{"formula": "Ag3 Zn1", "sg": "Pm-3m", "case": "on the lattice of Pt3Zn", "xc": "DFT-r2SCAN", "theoretical band gap E_g [eV]": 0.0}
{"formula": "ZrTiS2Se2", "case": "sheet", "xc": "WC", "theoretical band gap E_g [eV]": 0.0}
{"formula": "TiRuO4", "sg": "P-421m", "case": "-1% uniaxial strain along [001]", "xc": "DFT-r2SCAN", "theoretical band gap E_g [eV]": 0.0}
{"formula": "SnGeSi5C5", "sg": "Cm", "xc": "DFT-r2SCAN", "theoretical band gap E_g [eV]": 0.0}
{"formula": "antifluorite Mg2Ge", "sg": "Fm-3m", "case": "on the lattice of Mg2Si", "xc": "DFT-PBE", "remark": "doubtful: the gap is so narrow that the bands may be crossed or inverted", "theoretical band gap E_g [eV]": 0.1, "experiment": "unstrained Mg2Ge (Fm-3m): band gap 0.54 eV (polycrystal)"}
{"formula": "Ba3 O9 Ti2 Zr1", "sg": "P4/mmm", "case": "-3.6% biaxial strain in the (001) plane, other dimensions held", "xc": "PBEsol0", "theoretical band gap E_g [eV]": 4.1}
{"formula": "Ge1 Pb1 Sn2", "sg": "R3m", "xc": "DFT-PBE", "theoretical band gap E_g [eV]": 0.0}
{"formula": "Ba2 O6 Ti1 Zr1", "sg": "Pmm2", "xc": "PBE0", "theoretical band gap E_g [eV]": 4.4, "experiment": "Ba2 O6 Ti1 Zr1 (alloy, Pm-3m): band gap 3.3 eV (diffuse reflectance)"}
{"formula": "lonsdaleite (C)", "sg": "P63/mmc", "case": "at 6 GPa", "xc": "DFT-PBEsol", "theoretical band gap E_g [eV]": 3.0, "experiment": "C (diamond) at ambient pressure: band gap 5.5 eV (indirect, CVD diamond, EELS)"}
{"formula": "S1 Sn1", "sg": "Pnma", "case": "-2% uniaxial strain along [001]", "xc": "GW (G0W0 from PBE)", "theoretical band gap E_g [eV]": 0.8, "experiment": "unstrained S1 Sn1 (orthorhombic layered, Pnma): band gap 1.15 eV (80 K, optical absorption)"}
{"formula": "Pt1 S4 Se4 Sn2 Zr1", "case": "ultrathin sheet, +3% uniaxial strain in its plane, at right angles to a shortest lattice vector, other dimensions held", "xc": "PBE0@PBE", "theoretical band gap E_g [eV]": 1.6}
{"formula": "α-PbO2-type GeO2", "xc": "HSE06@PBE", "theoretical band gap E_g [eV]": 3.6, "experiment": "GeO2 (rutile, P42/mnm): optical gap 5.35 eV (direct-allowed transition)"}
{"formula": "Pt2 Si1", "sg": "P6_3/mmc", "case": "at 20 GPa", "xc": "DFT (LDA)", "theoretical band gap E_g [eV]": 0.0}
{"formula": "Ge4 La1 Li1 Zn4", "sg": "P4mm", "case": "+3% uniaxial strain along [110], other dimensions held", "xc": "TPSS", "theoretical band gap E_g [eV]": 0.0}
{"formula": "Zn2HfSnO6", "sg": "R3", "xc": "PBE0@PBE", "theoretical band gap E_g [eV]": 5.3}
{"formula": "O4 Sc1 Ta1", "sg": "P-4m2", "xc": "DFT-HSE06", "theoretical band gap E_g [eV]": 4.1}